Computed values

## tetragonal ordered Sn<sub>0.125</sub>Ge<sub>0.125</sub>Si<sub>0.75</sub> in P-42m, 1.5 GPa
PBE0@PBE results
calculated VBM–CBM gap: 1.23 eV

## Ga4AlAs5 in Imm2, +2.25% uniaxial strain along [010], other dimensions held
r2SCAN results
calculated VBM–CBM gap: 0.99 eV
experiment: Al0.2Ga0.8As (alloy, F-43m): band gap 1.7 eV (film, host layers of quantum well solar cell)

## rocksalt hafnium nitride in Fm-3m, -1.5% biaxial strain parallel to (001), zero out-of-plane strain
LDA+SOC results
calculated VBM–CBM gap: 0.00 eV
experiment: unstrained HfN (Fm-3m): band gap 0 eV (a metal, no gap)

## BaSrZr2O6 in Cmcm, -0.8% biaxial strain in the (001) plane
PBEsol results
calculated VBM–CBM gap: 3.34 eV

## orthorhombic ordered HfGe<sub>0.5</sub>Si<sub>0.5</sub>O<sub>4</sub> in Cmmm
HSE06@PBE results
calculated VBM–CBM gap: 3.31 eV

## C40 chromium disilicide, -2.25% biaxial strain parallel to (0001), zero out-of-plane strain
HSE06 results
calculated VBM–CBM gap: 1.44 eV
experiment: unstrained CrSi2 (P6222): band gap 0.35 eV

## Mg3Pb5S7Se in R3m, +1.6% biaxial strain in the (0001) plane, other dimensions held
PBE0 results
calculated VBM–CBM gap: 1.28 eV

## tetragonal Zn<sub>3</sub>Bi in I4/mmm
AM05 results
calculated VBM–CBM gap: 0.00 eV

## tetragonal ordered Hf<sub>0.5</sub>Zr<sub>0.5</sub>O<sub>2</sub> in I4<sub>1</sub>/a
PBE0@PBE results
calculated VBM–CBM gap: 6.98 eV

## trigonal magnesium silicon nitride in P3m1, at the lattice parameters of MgGeN<sub>2</sub>
HSEsol results
calculated VBM–CBM gap: 2.24 eV
experiment: unstrained MgSiN2 (Pna21): band gap 5.6 eV (X-ray emission and absorption)

## CdPbTe2 in P3m1
HSE06 results
calculated VBM–CBM gap: 1.14 eV

## orthorhombic antimony selenide in Pnma
LDA results
calculated VBM–CBM gap: 0.69 eV
experiment: band gap 1.2 eV (orthorhombic)